Q: What does DFT-PBE give for a sheet of ZrTiSe₂Te₂?
A: The lowest optical phonon frequency at Γ (imaginary shown as negative) is 41.24 cm⁻¹.

Task: estimate the DFT-PBEsol result for ZrRuCo₅Ge₆ in Cmm2, orthorhombic ((010) plane strained biaxially by -3%).
Answer: volume 12.7 Å³ per atom

Experiment gives unstrained GeBi4Te7 (P-3m1) a = 4.36, c = 23.92 Å (powder XRD). Experiment gives unstrained GeBi4Te7 (hexagonal, P-3m1) a density of 7.61 g/cm³.
Task: estimate the rVV10 result for GeBi₄Te₇ in P3̄m1, trigonal (uniaxially strained by -1.5% along [11̄00]).
Answer: unit-cell edge length a 4.413 Å, cell parameter along the c axis 24.39 Å, crystal density 7.207 g cm⁻³, mean nearest-neighbour distance 3.109 Å, shortest center-to-vertex distance in the Te coordination polyhedron 3.059 Å and maximum first-shell bond length around tellurium 3.323 Å

Q: What does DFT-PBE give for GaAl₃N₄ in P4̄3m, cubic ((001) plane strained biaxially by -2%)?
A: The total energy per atom referenced to zero strain is 7.826 meV/atom and the mean in-plane normal stress in the tension-positive convention is -5.852 GPa.

As measured, Cu (Fm-3m) has a bulk modulus of 140 GPa (293 K, soft).
Q: What does DFT-PBEsol give for Cu?
A: The B0 is 165 GPa.

Task: estimate the rSCAN result for Ga₂AlSb₃ in I4̄m2, tetragonal.
Answer: average electron effective mass 0.05 m₀

Task: estimate the DFT-PBEsol result for CuAl₃ in Pm3̄m, cubic.
Answer: formation energy -0.04 eV atom⁻¹

Task: estimate the PBE0 result for InGaAsSb in Pm (remark: doubtful: it includes the strain energy of another functional's geometry).
Answer: relative energy E_rel (reference: Pmm2 ordering) -0.814 meV/atom

Task: estimate the PET-MAD-S 1.6 (machine-learned potential) result for HfTi₅N₆ in C2/m, monoclinic ((010) plane strained biaxially by -0.8%).
Answer: total energy per atom referenced to zero strain 1.823 meV/atom and mean in-plane normal stress in the tension-positive convention -3.782 GPa

Q: What does DFT-r2SCAN give for a sheet of InGaS₂ (constrained to the InGaSe₂ lattice)?
A: The mean nearest-neighbour distance is 2.483 Å, the thickness between the outermost atoms is 4.726 Å and the average distance from the S site to its 3 nearest neighbors is 2.483 Å.

Task: estimate the rVV10 result for In₄S₃Te₃ in C2/m, monoclinic ((100) plane strained biaxially by +2%) (remark: doubtful).
Answer: average DOS within approximately ±0.2 eV of the Fermi level 0.224 states/eV per atom

Q: What does HSE06@PBE give for Zn₃CdS₂SeTe in Cm, monoclinic?
A: The calculated band gap is 1.26 eV.

Q: What does PBEsol+SOC give for a sheet of WMoTe₄ (strained +2% along both in-plane axes) (remark: doubtful)?
A: The average DOS within approximately ±0.2 eV of the Fermi level is 0.183 states/eV per atom.

Task: estimate the SevenNet-l3i5 (machine-learned potential) result for LiCd2Al2 in P4/nmm.
Answer: formation energy 0.03 eV atom⁻¹

Task: estimate the DFT-r2SCAN result for PbCdTe₂ in P3m1, trigonal.
Answer: formation energy -0.40 eV atom⁻¹

Q: What does DFT-PBEsol give for Pb₂ZrTiO₆ in P4mm, tetragonal ((001) plane strained biaxially by -2.4%)?
A: The unit-cell edge length a is 3.893 Å, the cell parameter along the c axis is 8.914 Å, the crystal density is 7.982 g cm⁻³, the mean nearest-neighbour distance is 2.042 Å, the shortest center-to-vertex distance in the Ti coordination polyhedron is 1.753 Å and the maximum first-shell bond length around titanium is 1.753 Å.